At the r2SCAN meta-GGA level, AuCuSn<sub>2</sub> intermetallic in P-3m1 (remark: doubtful: it includes the strain energy of another functional's geometry) shows a heat of formation of -0.09 eV/atom.

According to DFT (PBEsol), Heusler Ni<sub>2</sub>MnSn (-1.6% isotropic strain within the (111) plane) has a net spin moment of 0.97 μ_B/atom. Experiment gives unstrained Ni2MnSn (Fm-3m) a saturation moment per atom of 1.012 μB (saturation magnetisation).

According to DFT (PBEsol), TlGaOSe in Pmm2 has a heat of formation of -0.84 eV/atom.

At the SCAN level, SnCSi6 in R3m (remark: doubtful: it includes the strain energy of another functional's geometry) shows a heat of formation of 0.30 eV/atom.

According to r2SCAN meta-GGA, rock-salt InN in Fm-3m has a calculated smallest direct gap of 1.291 eV. As measured, InN (P63mc) has a band gap of 0.7 eV (approximate).

At the PBE0@PBE level, a sheet of Bi2Sb2SeTe2S3 shows a calculated energy gap of 1.38 eV.

According to DFT (PBEsol), niobium zirconium carbide (NbZrC<sub>2</sub>) in P4/mmm (cell parameters taken from HfZrC<sub>2</sub>) (remark: without LO-TO splitting) has a maximum zone-center phonon frequency (no LO-TO splitting) of 573 cm⁻¹.

According to DFT (PBEsol), rutile TiO2 in P42/mnm has an a-axis length of 4.594 Å, a lattice parameter c of 2.943 Å, a mass per unit volume of 4.271 g/cm^3, a mean distance to the closest neighbouring atom of 1.944 Å and a shortest distance between titanium and a neighbouring atom of 1.944 Å. Measurements on it find a = 4.593 Å (rutile) and a density of 4.25 g/cm³ (rutile, synthetic).